With HSE, we obtain for HfSiO4 (I41/amd) (+0.5% uniaxial strain along [001]) a volume of 11 Å³/atom. In the lab, unstrained HfSiO4 (I41/amd) shows a volume of 10.73 Å³/atom (diffraction). With PET-OMAD-S (machine-learned potential), we obtain for LiCdAs (P63mc) a shear modulus (Hill average) of 22.99 GPa, a Young's modulus (Hill average) of 59.55 GPa, an elastic constant C11 of 90.22 GPa, an elastic constant C12 of 46.59 GPa, an elastic constant C13 of 23.33 GPa and an elastic constant C33 of 76.32 GPa. Calculations on SrLiP (P-6m2, no. 187) (-1.2% biaxial strain in the (11-20) plane) with CHGNet 0.3.0 (machine-learned potential) yield an energy relative to the unstrained cell of 1.260 meV/atom and a mean in-plane stress, positive in tension of -0.823 GPa. Calculations on RbHS (Cmcm, no. 63) (+2% biaxial strain in the (001) plane, other dimensions held) with r2SCAN+D3(BJ) yield a calculated smallest direct gap of 3.589 eV. With B1WC, we obtain for Al2InP2As (P3m1, no. 156) (+4.5% biaxial strain in the (10-10) plane, other dimensions held) a calculated band gap of 1.2 eV. With r²SCAN, we obtain for ZnCu2I4 (I-42m, no. 121) (+2% uniaxial strain along [100]) (remark: without LO-TO splitting) a highest zone-center phonon frequency of 172 cm-1. Calculations on SnLa3O (Pm-3m, no. 221) with OFR2 yield a volume of 25 Å³/atom. With MACE-MPA-0 (machine-learned potential), we obtain for Pt4Ru2Sc5Zr (I4/mmm, no. 139) a shear modulus (Hill average) of 46.87 GPa, a Young's modulus (Hill average) of 126.5 GPa, a highest zone-centre vibration of the computed cell of 290.4 cm⁻¹, an energy of mixing from Sc3RuPt2 and Zr3RuPt2 in the P4/mmm structure of 13.02 meV/atom, a Poisson's ratio (Hill average) of 0.350 and a longitudinal speed of sound in a polycrystal of 4.457 km/s.